Calculated properties

In experiments on Na3Nd(BO3)2 (P21/c), the volume is 12.44 Å³/atom (diffraction).
Task: estimate the r2SCAN meta-GGA result for Na₃Nd(BO₃)₂ (space group P2₁/c).
Answer: average volume per atom 12 Å3/atom

Q: What does r2SCAN meta-GGA give for La₂Ni₄AuSi₃ (space group P4̄m2)?
A: The average volume per atom is 17 Å3/atom.

As measured, Zr6FeAl2 (P-62m) has a volume of 20.29 Å³/atom (diffraction).
Q: What does r2SCAN meta-GGA give for Zr6FeAl2 (space group P-62m)?
A: The average volume per atom is 20 Å3/atom.

Q: What does r2SCAN meta-GGA give for Ba₆MgGa (space group I4/mmm)?
A: The average volume per atom is 52 Å3/atom.

Q: What does r2SCAN meta-GGA give for Ag₃PbBr₂F₆ (space group C2/m)?
A: The average volume per atom is 18 Å3/atom.

Task: estimate the r2SCAN meta-GGA result for Cr₄GeAsN₂ (space group P6̄m2).
Answer: average volume per atom 12 Å3/atom

Q: What does r2SCAN meta-GGA give for La₂Pt₆P (space group C2/m)?
A: The average volume per atom is 19 Å3/atom.

Q: What does r²SCAN+rVV10 give for YbSiCl (space group P3̄m1)?
A: The average volume per atom is 23 Å3/atom.

Q: What does r2SCAN meta-GGA give for La₆Ni₄RuAl₃Sn (space group P6̄m2)?
A: The average volume per atom is 23 Å3/atom.

Q: What does r²SCAN+rVV10 give for ZnIn₂Te₃S (space group P1)?
A: The average volume per atom is 31 Å3/atom.

Task: estimate the r2SCAN meta-GGA result for La2ScHfAs4 (space group P2/m).
Answer: average volume per atom 24 Å3/atom

Q: What does r2SCAN meta-GGA give for La₂PN (space group P2/c)?
A: The average volume per atom is 25 Å3/atom.

Task: estimate the r2SCAN meta-GGA result for ScNiCuAl (space group F4̄3m).
Answer: average volume per atom 14 Å3/atom

Task: estimate the r²SCAN+rVV10 result for AgHgPaBr₆ (space group P3̄1c).
Answer: average volume per atom 39 Å3/atom

Task: estimate the r2SCAN meta-GGA result for Pt₇Bi (space group Fm3̄m).
Answer: average volume per atom 16 Å3/atom

Q: What does r²SCAN+rVV10 give for CsTl3Te2 (space group Immm)?
A: The average volume per atom is 39 Å3/atom.